crystal & symmetry & case & observed & method & remark & result \\
\hline
trigonal TaMoSe$_4$ & No. 164 & - & - & r2SCAN+D3(BJ) & - & unit-cell edge length a 3.378 angstrom; cell parameter along the c axis 25.88 angstrom \\
NaCl-type ScBi & - & (110)-oriented surface, 12.6 Å film & - & revPBE & - & work function 3.64 eV \\
trigonal WSSe & No. 164 & 2D slab, 3 layers & - & r²SCAN & doubtful & electron affinity (EA) 4.27 eV \\
tetragonal NaS$_2$ & No. 122 & As at the S position (4-fold site), 1 in 16 & - & PBE & - & unit-cell edge length a 9.783 angstrom; cell parameter along the c axis 11.94 angstrom; average distance from the impurity site to its closest neighbour 2.207 angstrom; relative change in volume per atom 1.966 % \\
monoclinic InGa$_2$Al$_2$As$_5$ & No. 8 & neutral As vacancy (next to 4 Ga), 30-atom cell & - & PBEsol & - & average displacement of first-nearest-neighbor atoms away from the defect site -0.211 angstrom; maximum displacement of a host atom from its unrelaxed position 0.575 angstrom \\
orthorhombic CoPt$_2$Cu & No. 47 & - & - & SevenNet-l3i5 (machine-learned potential) & - & ΔE$_f$ -0.11 eV atom⁻¹ \\
CdZn5O6 & P3m1 & neutral Cd vacancy, 48-atom cell & - & vdW-DF-C09 & doubtful: the moment doesn't fit the electron count, so bands are partly filled on this k-mesh & net spin magnetisation per cell 1.635 μB; largest local spin magnetic moment μ$_{spin}$ 0.478 μB \\
rocksalt ZrN & No. 225 & - & shear modulus = 159 GPa (NaCl type), Young's modulus = 510 GPa (fcc), C11 = 471 GPa (rock salt), C12 = 88 GPa (295 K, neutron scattering), C44 = 138 GPa (rock salt) & WC & - & D(E) averaged from about 0.4 eV below to about 0.4 eV above E$_F$ 0.325 states/eV per atom; Hill-averaged shear modulus G$_H$ 161.1 GPa; Young's modulus (Voigt–Reuss–Hill average) 402.9 GPa; elastic modulus C$_{11}$ 579.9 GPa; elastic modulus C$_{12}$ 113.7 GPa; elastic modulus C$_{44}$ 125.3 GPa \\
orthorhombic WSeTe & No. 44 & 2D slab, 1 layer & - & LDA & - & calculated minimum direct band gap 1.216 eV \\
PdNi & P-6m2 & (11-20) surface, 4.1 Å film & - & PBE & - & mean nearest-neighbor separation 2.462 angstrom; slab thickness between the outermost nuclei 2.744 angstrom; shortest interatomic distance d$_{min}$ 2.260 angstrom \\
tetragonal MoFeAl & No. 107 & (100)-oriented surface, 7.1 Å film & - & EAM (force field) & - & surface energy per unit area 1.76 J m-2 \\
rhombohedral TiNbCN & No. 160 & (11$\bar{2}$0)-oriented surface, 7.6 Å film & - & SevenNet-0 (machine-learned potential) & - & surface energy per unit area 2.40 J m-2 \\
PbFCl-type SrFBr & - & S at the Br position, 1 in 8 & - & PBEsol & - & net spin magnetisation per cell 1 μB; largest local spin magnetic moment μ$_{spin}$ 0.697 μB \\
monoclinic ordered CdS$_{0.6}$Se$_{0.4}$ & No. 8 & neutral Cd vacancy (site 1 of 5), 30-atom cell, from the pure elements & - & WC & doubtful: it includes the strain energy of another functional's geometry & ΔE$_f$ 3.89 eV \\
trigonal Ge$_2$Sn & No. 164 & (11$\bar{2}$0)-oriented surface, 6.3 Å film, hydrogen-capped & - & PBEsol & - & IP 4.63 eV \\
tetragonal Sc$_3$InAl$_2$N$_6$ & No. 99 & neutral N self-interstitial, 48-atom cell & - & PBE & - & maximum displacement of a host atom from its unrelaxed position 0.263 angstrom \\
α-Ge & - & - & volume = 22.63 Å³/atom (298 K, diffraction) & PBE & - & V/N 24.0 A^3/atom \\
MoSTe & - & Sb at the Te position in a sheet, 1 in 12 & - & PBEsol & - & unit-cell edge length a 3.323 angstrom; distance between the outermost atomic planes 3.424 angstrom; mean dopant-site bond length (CN = 3) 2.762 angstrom; relative change in area per atom 0.574 % \\
InGaSb2 & P3m1 & (11-20) surface, 9.1 Å film & - & LAK & doubtful: it includes the strain energy of another functional's geometry & surface energy per unit area 0.39 J m-2 \\
rhombohedral In$_2$CO & No. 160 & N at the O position, 1 in 7 & - & LDA & - & D(E) averaged from about 0.4 eV below to about 0.4 eV above E$_F$ 0.181 states/eV per atom \\
cubic Co$_3$S$_4$ & No. 227 & Ni at the Co position (4-fold site), 16.7% Ni & - & PBEsol & - & D(E) averaged from about 0.4 eV below to about 0.4 eV above E$_F$ 0.553 states/eV per atom \\
cubic ordered AlAs$_{0.75}$P$_{0.25}$ & No. 215 & Sn at the Al position, 1 in 16 & - & r²SCAN & doubtful: the moment doesn't fit the electron count, so bands are partly filled on this k-mesh & net spin magnetisation per cell 0.777 μB; largest local spin magnetic moment μ$_{spin}$ 0.115 μB \\
beta-PtI2 & P21/c & (110) surface, 10.3 Å film & - & PBEsol & - & electron affinity (EA) 4.75 eV \\
monoclinic AgInI$_4$ & No. 10 & - & - & PET-OMAD-S+D3(BJ) (machine-learned potential) & without LO-TO splitting & highest-frequency Γ mode without LO–TO splitting 159 1/cm \\